DFT results

| Crystal | Symmetry | Case | Functional | Remark | Result | measured |
|---|---|---|---|---|---|---|
| CsCl-type CoFe | - | at 12 GPa | PBEsol | - | average DOS within approximately ±0.2 eV of the Fermi level 0.751 states/eV per atom; spin polarization ratio near the Fermi energy -64.38 %; largest single-site spin moment (m_max) 2.641 Bohr magnetons | CoFe (Pm-3m) at ambient pressure: ordered moment 2.9 μB (for Fe) |
| ideal β-cristobalite germanium dioxide | - | - | PET-OMat-S+D3(BJ) (machine-learned potential) | - | cell volume per atom 21.1 Å3/atom | GeO2 (P42/mnm): volume 9.23 Å³/atom (diffraction) |
| cubic potassium hexachlorostannate | Fm-3m | - | HSE06@PBE | - | calculated band gap 3.78 eV | - |
| PbZrS3 | Pnma | (010)-plane biaxial strain: -3.6% | PBE | - | maximum distance from S to its first-shell neighbors 2.926 angstrom; (010) out-of-plane strain 1.318 % | - |
| CsNiCl3 | P63/mmc | +1.2% uniaxial strain along [0001] | r²SCAN | - | largest single-site spin moment (m_max) 1.580 Bohr magnetons; strain energy per atom 0.555 meV per atom; uniaxial stress σ (positive in tension) 0.697 GPa | unstrained CsNiCl3 (P63/mmc): ordered moment 1.1 μB (for Ni, neutron diffraction) |
| BeHgS2 | R3m | - | PBE0@PBE | - | calculated band gap 2.47 eV | - |
| ZrSnS4 | I-4 | - | PBEsol | - | formation energy -0.74 eV/atom | - |
| TaNbCN | P3m1 | ε_[0001] = +1.5%, uniaxial | PBEsol | - | average transverse strain -0.626 % | - |
| ScSbSe2Te | - | atomically thin sheet, +1% in-plane biaxial strain | MACE-MPA-0 (machine-learned potential) | without LO-TO splitting | top zone-centre optical mode 263 cm⁻¹ | - |
| Pd2Ag7Cu3Sn4 | Pm | ε_[001] = -1.2%, uniaxial | PBEsol | - | average DOS within approximately ±0.4 eV of the Fermi level 0.312 states/eV per atom; uniaxial stress σ (positive in tension) -1.022 GPa | - |
| ordered In0.5Ga0.5N | R3m | ε_[0001] = -1%, uniaxial | HSE06@PBE | - | calculated band gap 1.23 eV | In0.5Ga0.5N (alloy, wurtzite, P63mc): band gap 1.75 eV (film, 295 K, optical absorption) |
| TlGaBi2 | P3m1 | on the lattice of InGaBi2 | SCAN | - | average DOS within approximately ±0.2 eV of the Fermi level 0.185 states/eV per atom | - |